DFT results

Compound	Symmetry	Case	Functional	Remark	Result	lab value
Mo3Ni	Pm-3m	at the lattice parameters of Fe3Ni	PBEsol	-	net magnetic moment μ 0.00 μ_B/atom	-
TlAlAs2	P4/mmm	-	PBE	-	volume 22.8 Å^3/atom	-
CdZn3SeTe3	P3m1	at 3 GPa	MACE-MPA-0 (machine-learned potential)	-	lowest zone-center optical phonon frequency (negative if imaginary) 23.95 cm^-1	-
zinc germanium nitride	R3m	-	mBJ	-	calculated direct band gap 0.249 eV	ZnGeN2 (Pna21): band gap 3.4 eV (photoluminescence)
In2GaAsSb2	P3m1	-	PET-OMat-S (machine-learned potential)	-	volume 32.0 Å^3/atom	-
Ta4GeC3	P-43m	-	PET-OMAD-S (machine-learned potential)	-	elastic constant C11 257.3 GPa; elastic constant C12 148.2 GPa; elastic constant C44 -32.56 GPa	-
V3MoO6	R3	-	PBE	doubtful	a 4.855 Å; unit-cell parameter c 14.85 Å; volumetric mass density 5.666 g/cm3; average distance from each atom to its closest neighbor 1.974 Å; shortest center-to-vertex distance in the Mo coordination polyhedron 2.058 Å; distance from molybdenum to the furthest atom in its first coordination sphere 2.114 Å	-
gallium antimonide	-	nanosheet	PBEsol	-	average distance from each atom to its closest neighbor 2.750 Å; out-of-plane distance between the outermost atoms 5.793 Å; a 3.450 Å; mean distance d_avg of the 6 nearest atoms from the Ga site 2.750 Å	-
SrInVO4	I4mm	at p = 5 GPa	r2SCAN	doubtful: the average over energy may be far from the value at the Fermi level itself, and can even change the other way	near-Fermi-level density of states (DOS, window half-width ≈ 0.2 eV) 0.343 states/eV per atom	-
chromium diselenide	P-3m1	ε_biax = +3% in the (0001) plane	r2SCAN	-	near-Fermi-level density of states (DOS, window half-width ≈ 0.2 eV) 0.512 states/eV per atom; avg. Fermi velocity vF 4.701 10⁵ m/s; spin polarization near EF 46.57 %; largest atomic spin magnetic moment 2.906 μB	-
Zn3S2Te	P3m1	-	r2SCAN	-	lowest zone-center optical phonon frequency (negative if imaginary) 47.42 cm^-1	-
NbSiC2	P63mc	-1.6% axial strain in the [11-20] direction	PBE	-	volume 12.3 Å^3/atom	-
Sr2MgGe2O7	P-421m	+0.5% uniaxial strain along [001]	rigid-ion Morse (force field)	-	strain energy 0.086 meV/atom; uniaxial stress (tension positive) 0.347 GPa	-
α-tin	-	-	rev-vdW-DF2	-	K0 33 GPa	bulk modulus 43 GPa (diamond cubic (alpha))
TiNb3Si2C6	P3m1	-	r2SCAN	-	volume 12.8 Å^3/atom	-
CsW3O9	P6/mmm	+1% uniaxial strain along [0001]	PBEsol	-	volume 14.2 Å^3/atom	-
KAs2	Fd-3m	-	MACE-MPA-0 (machine-learned potential)	-	lowest zone-center optical phonon frequency (negative if imaginary) -111.0 cm^-1	-
Al6P5As	P-4m2	at 1 GPa	PBEsol	-	a 3.879 Å; unit-cell parameter c 16.44 Å; volumetric mass density 2.629 g/cm3; average distance from each atom to its closest neighbor 2.370 Å; shortest center-to-vertex distance in the P coordination polyhedron 2.365 Å; distance from phosphorus to the furthest atom in its first coordination sphere 2.366 Å	-
LiGeNbO5	Pnma	-1.5% axial strain in the [100] direction	PBE	-	strain energy 1.099 meV/atom; uniaxial stress (tension positive) -1.691 GPa	-
BiSbTe3	R3m	-	PBE+D3(BJ)	-	GH 24.90 GPa; VRH Young's modulus 61.73 GPa; elastic constant C11 78.50 GPa; elastic constant C12 18.67 GPa; elastic constant C13 28.20 GPa; elastic constant C33 52.07 GPa	-
iron	I4/mmm	+1.6% axial strain in the [100] direction	PBEsol	-	near-Fermi-level density of states (DOS, window half-width ≈ 0.4 eV) 1.376 states/eV per atom; largest atomic spin magnetic moment 1.571 μB	unstrained Fe (fcc, Fm-3m): ordered moment 0.7 μB (for Fe, metastable fcc phase)
Al2InN3	P-3m1	-	PBE	-	calculated band gap 2.58 eV	-
HgPbO3	R32	ε_biax = -1% in the (0001) plane	PET-OMAD-S (machine-learned potential)	-	strain energy 1.591 meV/atom; average of the two in-plane principal stresses (tension taken as positive) -1.741 GPa	-
Cs2GeCl3I3	R3m	-	PBEsol	-	calculated direct band gap 0.236 eV	-
rhombohedral perovskite GaLaO3	-	-	PBE	-	volume 12.2 Å^3/atom	volume 11.91 Å³/atom (diffraction)
LaMn5As3	Cmcm	-	PBE	-	largest atomic spin magnetic moment 2.230 μB	-
SnZnS2	P4/mmm	-	PBEsol	-	volume 19.8 Å^3/atom	-
SiGe	Cm	+0.75% shear deformation between [001] and [010]	PBEsol	-	strain energy 0.165 meV/atom; σ_shear 0.318 GPa	-
SnGeSc4Te8	-	nanosheet	PBEsol	doubtful	work function φ 4.91 eV	-
ScGaMgO4	R3m	-	SevenNet-l3i5+D3(BJ) (machine-learned potential)	-	volume 11.4 Å^3/atom	-
ZrRuSi2	Pmc21	-	PBE	-	ΔHf -0.53 eV atom⁻¹	-
Al2PAs	P3m1	-	PBEsol	-	mh* (harmonic average over directions) 0.349 m_e	-